magnesium cadmium oxide Mg2CdO3 [P-3m1, #164], P = 6 GPa
functional: r²SCAN
relative volume change: -3.424 %

Mg-Sc-Rh compound MgScRh [P-62m, #189]
functional: optB86b-vdW
atomic volume: 18.1 Å³ per atom

HfNi4Al3 [P4/mmm]
functional: r²SCAN
enthalpy of formation: -0.61 eV per atom

calcium lanthanum sulfide CaLaS2 [P4/mmm, #123]
functional: PET-OMAD-S (machine-learned potential)
c44: 23.53 GPa
VRH Poisson's ratio: 0.268
aggregate compressional wave velocity VP: 5.274 km s⁻¹
polycrystalline transverse sound velocity: 2.968 km s⁻¹
Debye temperature ΘD from the average sound velocity: 343.4 K

BaSr3Mg2As4 [Cm]
functional: GGA-PBEsol
remark: doubtful
ε(0): 16.1

Pb2ClF5 [I4mm, #107]
functional: optPBE-vdW
atomic volume: 25.3 Å³ per atom

rubidium lithium technetium oxide Rb2LiTcO4 [I-4, #82]
functional: r2SCAN-L
atomic volume: 16.6 Å³ per atom

B4PAs2Sb [Pmm2, #25], under biaxial strain of +1% in the (100) plane
functional: GGA-PBEsol
lowest ω_opt(Γ) (< 0 if imaginary): 119.2 cm-1
κl,avg (300 K): 193.0 W/(m K)
Tr(κL)/3 at 300 K with zero isotopic mass variance: 224.0 W/(m K)

Ti-Ta-Mn-Ir compound TiTaMnIr [F-43m, #216]
functional: r²SCAN
lattice constant a: 6.187 angstrom
density: 13.35 g/cm^3
average nearest-neighbor distance: 2.679 angstrom

GaIn4As5 [Imm2]
functional: PET-OMat-S (machine-learned potential)
enthalpy of formation: -0.25 eV per atom

Ca3PF3 [P2_1/m, #11]
functional: r2SCAN+D3(BJ)-ATM
enthalpy of formation: -3.08 eV per atom

strontium ruthenium rhodium silicide SrRuRhSi2 [I-4m2, #119]
functional: GGA-PBEsol
computed band-gap energy: 0.00 eV

Au-Al compound Au3Al [R-3m, #166]
functional: r²SCAN
ρ(300 K): 16.1 μΩ cm

titanium niobium gallium nitride Ti3NbGa2N2 [P3m1, #156]
functional: GGA-PBEsol
remark: without LO-TO splitting
ω_max(Γ): 607 cm-1

BaLaNO [R3m, #160]
functional: TM
atomic volume: 19.7 Å³ per atom

PtCd2 [Cmcm]
functional: rSCAN
density of states within about 0.2 eV of the Fermi energy: 0.321 states/eV per atom

Hg4SSeTe2 [I-42m, #121], +2.4% axial strain in the [110] direction
functional: Stillinger-Weber (force field)
lowest ω_opt(Γ) (< 0 if imaginary): 58.95 cm-1

InVO4 [Cmcm]
functional: HSE
computed band-gap energy: 4.73 eV

stannite-type Cu2CdSiTe4, -1% axial strain in the [100] direction
functional: HLE17
computed band-gap energy: 0.89 eV

PbB2ZrS3O3 [P1]
functional: r²SCAN
average S nearest-neighbor distance: 1.847 angstrom

Ge4SF6 [R3, #146]
functional: r2SCAN+D3(BJ)
computed band-gap energy: 3.47 eV

titanium tantalum carbide TiTa2C2 [Immm, #71]
functional: GGA-PBEsol
density of states within about 0.2 eV of the Fermi energy: 0.481 states/eV per atom
G_VRH: 125.9 GPa
E_Hill: 320.1 GPa
VRH Poisson's ratio: 0.271
aggregate compressional wave velocity VP: 5.893 km s⁻¹
polycrystalline transverse sound velocity: 3.303 km s⁻¹

silver sodium indium bromide Ag2NaInBr4 [P2/m, #10], at the lattice parameters of K2NaInBr4
functional: GGA-PBEsol
remark: without LO-TO splitting
ω_max(Γ): 133 cm-1

hexagonal La2O3 [P-3m1], +2.4% biaxial strain in the (10-10) plane
functional: r²SCAN
atomic volume: 16.7 Å³ per atom
experiment: unstrained La2O3 (Ia-3): volume = 18.62 Å³/atom (diffraction)